Crystal & Symmetry & Case & Theory & Remark & Result & experimental value \\
\hline
6H-CSi & P6₃mc, #186 & input structure in space group P63mc & LDA & - & volume 10.1 A^3/atom & volume = 10.36 Å³/atom (6-layer polytype, diffraction) \\
BiGaGe₂S₅ & P3m1, #156 & - & LDA & - & lowest q = 0 optical phonon frequency ν_opt (minus sign if imaginary) -62.29 cm⁻¹ & - \\
Hf2ZrC3 & Cmmm & - & rev-vdW-DF2 & doubtful: it includes the strain energy of another functional's geometry & formation enthalpy -1.10 eV atom⁻¹ & - \\
fluorite-type AuGa₂ & - & - & PBE & - & C44 23.48 GPa; Poisson's ratio (Voigt–Reuss–Hill average) 0.388; polycrystalline longitudinal elastic wave velocity v_l 3.182 km/s; speed of sound (shear waves, polycrystal) 1.364 km/s; θ_D^el 169.2 K & Debye temperature = 192 K (calorimetric, specific heat at 1.4-4.2 K) \\
Al₂CoRu & Fm3̄m, #225 & under 20 GPa & PET-OMat-S (machine-learned potential) & - & volume 11.6 A^3/atom & - \\
Al₂N₇Sc₅ & R3̄m, #166 & uniaxial strain ε = +4.5% along [112̄0] & PET-OMAD-S+D3(BJ) (machine-learned potential) & - & strain energy per atom 23.34 meV/atom; longitudinal stress in uniaxial tension (+) or compression (−) 15.97 GPa & - \\
TaVSe5 & I4mm & at 8 GPa & PBEsol & - & calculated density 6.761 g/cm³; average nearest-neighbour interatomic distance 2.331 Å; shortest Ta–neighbor distance in the first coordination shell 2.406 Å; first-shell Ta bond distance (max.) 2.538 Å; ΔV/V -39.11 % & - \\
cubic O₃SnSr & - & under 16 GPa & GW (G0W0@PBE) & - & calculated energy band gap 4.38 eV & O3SnSr (Pnma) at ambient pressure: band gap = 4.0 eV (approximate value) \\
ordered ScHf₂.₅Zr₀.₅N & Amm2, #38 & biaxial ε_∥ = -0.75%, (100) plane & PET-OMat-S (machine-learned potential) & - & volume 18.5 A^3/atom & - \\
perovskite HgO₃Ti & R3̄c, #167 & uniaxial strain ε = +2% along [11̄00] & mBJ & - & calculated energy band gap 2.62 eV & - \\
ordered Sn₀.₂₅Si₀.₇₅O₂ & C2/m, #12 & (100) biaxial strain, ε_∥ = +1%, ε_⊥ = 0 & GLLB-SC & - & electron band mass 0.41 m_0 & - \\
Fe₃Mn₂Ni₅ & P2/m, #10 & biaxial ε_∥ = +1.5%, (001) plane & PBE & - & net magnetization 1.84 μB/atom & - \\
rock-salt CHf & - & (001) biaxial strain, ε_∥ = +2%, ε_⊥ = 0 & PET-OMAD-S (machine-learned potential) & without LO-TO splitting & top zone-centre optical mode 403 cm⁻¹ & - \\
BiSbSeTe₂ & Imm2, #44 & - & revTPSS & doubtful: it includes the strain energy of another functional's geometry & formation enthalpy -0.04 eV atom⁻¹ & - \\
C₄Mo₂TaV & R3m, #160 & biaxial ε_∥ = -1.5%, (101̄0) plane & PET-OMAD-S (machine-learned potential) & - & volume 9.9 A^3/atom & - \\
ordered W₀.₅Mo₀.₅O₃ & P2₁, #4 & - & optB88-vdW & doubtful & electron band mass 0.48 m_0 & - \\